KZn4Sb3O12 (R3): calculated and measured properties

Volume: experiment: 12.44 Å³/atom (293 K, diffraction) | calculated: HSE06 12.59 Å³/atom; r2SCAN 12.52 Å³/atom; PBE 13.09 Å³/atom